r²SCAN gives Mo5W3N8 (space group P-6m2, hexagonal) (uniaxial [0001] strain of -0.75%) a density of states within about 0.4 eV of the Fermi level of 0.362 states/eV per atom, an energy relative to the unstrained cell of 1.242 meV/atom and a uniaxial stress, positive in tension of -5.109 GPa.
GGA-PBEsol predicts that TiTaNbC3 (space group P-3m1) (at 2 GPa) has a density of states within about 0.4 eV of the Fermi level of 0.313 states/eV per atom.
r²SCAN gives Al2TiLa3O9 (space group Cmmm, orthorhombic) (ε_biax = -0.8% in the (001) plane) a density of states within about 0.4 eV of the Fermi level of 0.173 states/eV per atom, a spin polarisation near the Fermi level of 61.29 %, a largest spin moment on one atom of 0.697 μB, an energy relative to the unstrained cell of 1.787 meV/atom and a mean in-plane stress, positive in tension of -3.125 GPa.
GGA-PBEsol predicts that Ti3NbCo8 (space group P-4m2) (-2% uniaxial strain along [110]) has a density of states within about 0.4 eV of the Fermi level of 1.412 states/eV per atom, an energy relative to the unstrained cell of 4.164 meV/atom and a uniaxial stress, positive in tension of -5.449 GPa.
GGA-PBEsol predicts that W2VNb (space group P2/m, monoclinic) (ordering with P2/m symmetry, 75% of pairs unlike) has a density of states within about 0.4 eV of the Fermi level of 0.754 states/eV per atom and an energy relative to the P2/m order with 50% unlike pairs of -2.470 meV/atom.
GGA-PBE predicts that MoNb7N8 (space group Pmm2, orthorhombic) (ε_biax = -0.8% in the (010) plane) has a density of states within about 0.4 eV of the Fermi level of 0.214 states/eV per atom, an energy relative to the unstrained cell of 3.024 meV/atom and a mean in-plane stress, positive in tension of -5.675 GPa.
r²SCAN gives 4Hb-TaSe2 a density of states within about 0.4 eV of the Fermi level of 0.512 states/eV per atom.
GGA-PBE predicts that Y2Pt8GaAl (space group Cmmm) (on the lattice of Y2Ni8GaAl) has a density of states within about 0.4 eV of the Fermi level of 0.318 states/eV per atom.
rev-vdW-DF2 gives Cu5In3O4 (space group Cm, monoclinic) (remark: doubtful) a density of states within about 0.4 eV of the Fermi level of 0.209 states/eV per atom.
r²SCAN predicts that PtIr (space group R-3m, rhombohedral) (lattice parameters set to IrCo values) has a density of states within about 0.4 eV of the Fermi level of 0.876 states/eV per atom.
DFT-LDA gives VMo3S2Te6 (space group Pmm2, orthorhombic) (ε_biax = +1.5% in the (010) plane) a density of states within about 0.4 eV of the Fermi level of 0.357 states/eV per atom, an energy relative to the unstrained cell of 4.986 meV/atom and a mean in-plane stress, positive in tension of 2.375 GPa.
SCAN gives Sc2Os2O7 (space group Fd-3m) a density of states within about 0.4 eV of the Fermi level of 0.192 states/eV per atom, a spin polarisation near the Fermi level of -81.55 % and a largest spin moment on one atom of 1.622 μB.
GGA-PBEsol gives Mn2FeTe3 (space group R32) (-1.5% biaxial strain in the (0001) plane) a density of states within about 0.4 eV of the Fermi level of 1.025 states/eV per atom, a spin polarisation near the Fermi level of -40.83 % and a largest spin moment on one atom of 3.581 μB.
GGA-PBEsol gives TaCo2Al (space group P4/mmm) (spins ferromagnetic) a density of states within about 0.4 eV of the Fermi level of 0.804 states/eV per atom, a spin polarisation near the Fermi level of 5.28 % and a largest spin moment on one atom of 0.658 μB. As measured, TaCo2Al (Fm-3m) has an ordered moment of 0.75 μB (for Co).
GGA-PBE predicts that MoReO6 (space group P6/mmm, hexagonal) (remark: doubtful) has a density of states within about 0.4 eV of the Fermi level of 0.232 states/eV per atom.
GGA-PBEsol gives PdFe2Ru (space group P4/mmm, tetragonal) (-2.4% axial strain along [100] at fixed cross-section) (remark: doubtful) a density of states within about 0.4 eV of the Fermi level of 1.267 states/eV per atom, a largest spin moment on one atom of 2.748 μB, an energy relative to the unstrained cell of 6.248 meV/atom and a uniaxial stress, positive in tension of -6.203 GPa.
GGA-PBE gives Bi8Se3S (space group P3m1, trigonal) a density of states within about 0.4 eV of the Fermi level of 0.443 states/eV per atom.
DFT-LDA predicts that RuTiO4 (space group P-42_1m, tetragonal) (ε_biax = +1% in the (100) plane) has a density of states within about 0.4 eV of the Fermi level of 0.541 states/eV per atom, an energy relative to the unstrained cell of 1.246 meV/atom and a mean in-plane stress, positive in tension of 1.927 GPa.
GFN1-xTB (tight binding) gives W2NbTaS8 (space group Pmm2, orthorhombic) (ε_biax = +1.5% in the (010) plane) a density of states within about 0.4 eV of the Fermi level of 0.538 states/eV per atom, an energy relative to the unstrained cell of 5.068 meV/atom and a mean in-plane stress, positive in tension of 2.806 GPa.
r²SCAN gives Pb5HfC3Ge3 (space group P3m1, trigonal) a density of states within about 0.4 eV of the Fermi level of 0.439 states/eV per atom.
AM05 gives Cu3O4 (space group Fd-3m) a density of states within about 0.4 eV of the Fermi level of 1.002 states/eV per atom and a largest spin moment on one atom of 0.001 μB.
r²SCAN predicts that HfTiMo2Si8 (space group Pm) (+1.6% biaxial strain in the (100) plane) has a density of states within about 0.4 eV of the Fermi level of 0.379 states/eV per atom, an energy relative to the unstrained cell of 5.803 meV/atom and a mean in-plane stress, positive in tension of 3.898 GPa.
GGA-PBE predicts that InTlMg10 (space group C2, monoclinic) has a density of states within about 0.4 eV of the Fermi level of 0.404 states/eV per atom.
PBE+D3(BJ) predicts that VMo2WSe8 (space group P-6m2, hexagonal) (ε_biax = +1% in the (0001) plane) has a density of states within about 0.4 eV of the Fermi level of 0.166 states/eV per atom, a spin polarisation near the Fermi level of -24.50 % and a largest spin moment on one atom of 0.811 μB.
GGA-PBEsol predicts that Ni7PdGe4Si4 (space group Pm, monoclinic) (+1.6% axial strain along [001] at fixed cross-section) has a density of states within about 0.4 eV of the Fermi level of 0.309 states/eV per atom, an energy relative to the unstrained cell of 2.219 meV/atom and a uniaxial stress, positive in tension of 3.298 GPa.
GGA-PBEsol predicts that SnMo2TiSe8 (space group C2/m, monoclinic) (uniaxial [001] strain of -1%) has a density of states within about 0.4 eV of the Fermi level of 0.494 states/eV per atom, an energy relative to the unstrained cell of 0.322 meV/atom and a uniaxial stress, positive in tension of -0.484 GPa.
LAK predicts that Ti3NbO8 (space group P2/m, monoclinic) (remark: doubtful) has a density of states within about 0.4 eV of the Fermi level of 0.308 states/eV per atom.
GGA-PBEsol gives CuNiPtMo9 (space group P4mm, tetragonal) (+2.4% (001) biaxial strain, out-of-plane dimension fixed) a density of states within about 0.4 eV of the Fermi level of 0.820 states/eV per atom, an energy relative to the unstrained cell of 27.37 meV/atom and a mean in-plane stress, positive in tension of 11.88 GPa.
LDA (VWN) predicts that Re4S2SeTe5 (space group Pm, monoclinic) has a density of states within about 0.4 eV of the Fermi level of 0.312 states/eV per atom.
PBE+D3(BJ) gives SnSeTe (space group Pm, monoclinic) (lattice parameters set to MoSeTe values) a density of states within about 0.4 eV of the Fermi level of 0.481 states/eV per atom.
GGA-PBEsol predicts that Fe2Y (space group P6_3/mmc, hexagonal) has a density of states within about 0.4 eV of the Fermi level of 1.067 states/eV per atom, a spin polarisation near the Fermi level of -14.51 % and a largest spin moment on one atom of 1.690 μB. Experiment gives Fe2Y (MgCu2 type, Fd-3m) an ordered moment of 1.77 μB (for Fe).
GFN1-xTB (tight binding) gives ReMo3S5Se3 (space group Pm, monoclinic) (uniaxial [010] strain of +2%) (remark: doubtful: it relaxed to a cell whose proportions differ from the given one's by over 8%) a density of states within about 0.4 eV of the Fermi level of 0.230 states/eV per atom, an energy relative to the unstrained cell of 2.619 meV/atom and a uniaxial stress, positive in tension of 2.246 GPa.